First-principles data

Within HSE06@PBE, monoclinic AlIn2PAs2 (space group Cm, monoclinic) is found to have a calculated energy gap of 1.56 eV.
Within r2SCAN+rVV10, a slab cut parallel to the (11-20) plane of arsenic (t ≈ 10 Å, outermost As atoms replaced with Sb) (remark: doubtful: so small a gap may close between the k-points) is found to have a calculated energy gap of 0.06 eV.
Within PBE, the (100) surface of BaYAs (space group I4/mmm) (6.7 Å film) is found to have a calculated energy gap of 0.00 eV.
Within LDA, tetragonal AlCuCoW (space group P4mm, tetragonal) is found to have a calculated energy gap of 0.00 eV.
Within HSE06@PBE, the (010) surface of HfZrO4 (space group Cmmm) (13.8 Å film) is found to have a calculated energy gap of 5.43 eV.
A free-standing 2D crystal of SnHfS4 was studied in HSE06, where its calculated energy gap equals 1.18 eV.
cubic RuAl2(110) surface (space group Fm-3m, cubic) (thickness t = 10.2 Å) was studied in LDA, where its calculated energy gap equals 0.00 eV. When bulk RuAl2 (Fddd) is measured, the band gap is 0.3 eV (polycrystal, 95% dense, Arrhenius fit of resistivity above 500 K).
monoclinic Ga3Se2S (space group Cm, monoclinic) was studied in LDA, where its calculated energy gap equals 0.85 eV.
HfGeO4 (space group I41/a) was studied in HSE06@PBE, where its calculated energy gap equals 6.24 eV.
B2 RhMn(110) surface (thickness t = 16.7 Å) was studied in LDA, where its calculated energy gap equals 0.00 eV.
hexagonal Ti3Pb(0001) surface (space group P6_3/mmc, hexagonal) (thickness t = 7.0 Å) was studied in LDA, where its calculated energy gap equals 0.00 eV.
Within PBE+D3(BJ), the (10-10) surface of Al2InN3 (space group P-3m1) (5.2 Å film) is found to have a calculated energy gap of 0.00 eV.
Within LDA, monoclinic ordered PtGe0.5Si0.5(001) surface (space group P2_1/c, monoclinic) (thickness t = 3.7 Å) is found to have a calculated energy gap of 0.00 eV.
trigonal CaSr2F6 (space group P-3m1, trigonal) was studied in HSE06@PBE, where its calculated energy gap equals 9.34 eV.
orthorhombic TlAgSe(010) surface (space group Pnma, orthorhombic) (thickness t = 6.9 Å) was studied in r2SCAN, where its calculated energy gap equals 1.15 eV.
NaCl-type barium selenide(110) surface (thickness t = 13.9 Å) was studied in PBE, where its calculated energy gap equals 1.69 eV. In the lab, bulk BaSe (NaCl type, Fm-3m) shows a band gap of 3.42 eV (single crystal, 2 K, indirect, X conduction band to Gamma valence band).
rhombohedral TiHfC(11-20) surface (space group R3m, rhombohedral) (thickness t = 4.8 Å) was studied in LDA, where its calculated energy gap equals 0.00 eV.
Within PBEsol+D3(BJ), a free-standing 2D crystal of rhombohedral ordered In0.5Ga0.5Se (space group R3m, rhombohedral) (2L) is found to have a calculated energy gap of 0.98 eV.
Within PBEsol, the (110) surface of FeNiB (space group Fmmm) (5.3 Å film) is found to have a calculated energy gap of 0.00 eV.
tetragonal ordered Ge0.5Si0.5O2(110) surface (space group I4_1md, tetragonal) (thickness t = 4.3 Å) was studied in PBE0@PBE, where its calculated energy gap equals 5.79 eV.
Within HSE06@PBE, orthorhombic ordered In0.4Al0.6P (space group Imm2, orthorhombic) is found to have a calculated energy gap of 2.28 eV.
wurtzite mercury telluride was studied in HSE03, where its calculated energy gap equals 0.00 eV. Experimentally, HgTe (F-43m) has a band gap of 0 eV (a semimetal, at an unstated temperature).
Within rVV10, a slab cut parallel to the (11-20) plane of ordered InP0.5Sb0.5 (parent-cubic {110} orientation, thickness of about 9 Å, with replacement of the outermost antimony by bismuth) is found to have a calculated energy gap of 0.77 eV.
A free-standing 2D crystal of orthorhombic tin monoxide (space group Pmn2_1, orthorhombic) (1 ML) was studied in r2SCAN+rVV10, where its calculated energy gap equals 2.87 eV. Experiment gives SnO (P4/nmm) an optical gap of 4.2 eV (nanostructure, 1 layer, electron energy-loss onset).
cubic Ag3CuI4 (space group P-43m, cubic) was studied in PBEsol, where its calculated energy gap equals 1.06 eV.
Sr2MgN2 (space group I4/mmm) was studied in r2SCAN, where its calculated energy gap equals 0.00 eV.
A free-standing 2D crystal of trigonal Bi2Cu3 (space group P-3m1, trigonal) (1 ML) was studied in PBE+D3, where its calculated energy gap equals 0.00 eV.
The (010) surface of CsCrCl3 (space group C2/m) (10.7 Å film) was studied in PBEsol (remark: not the ground state), where its calculated energy gap equals 0.00 eV.
trigonal Mg3ICl5 (space group P31m, trigonal) was studied in HSE06@PBE, where its calculated energy gap equals 5.88 eV.
Within HSE06@PBE, monoclinic BiInSb2Se2Te4 (space group Pm, monoclinic) is found to have a calculated energy gap of 0.42 eV.
Within GLLB-SC, a sheet of tetragonal BiOI (space group P4/nmm) (1 layer) is found to have a calculated energy gap of 3.08 eV. In experiments on bulk BiOI (matlockite (PbFCl) type, P4/nmm), the band gap is 1.79 eV.
The (0001) surface of CaMg2Sb2 (space group P-3m1) (14.9 Å film) was studied in HSE06@PBE, where its calculated energy gap equals 1.82 eV.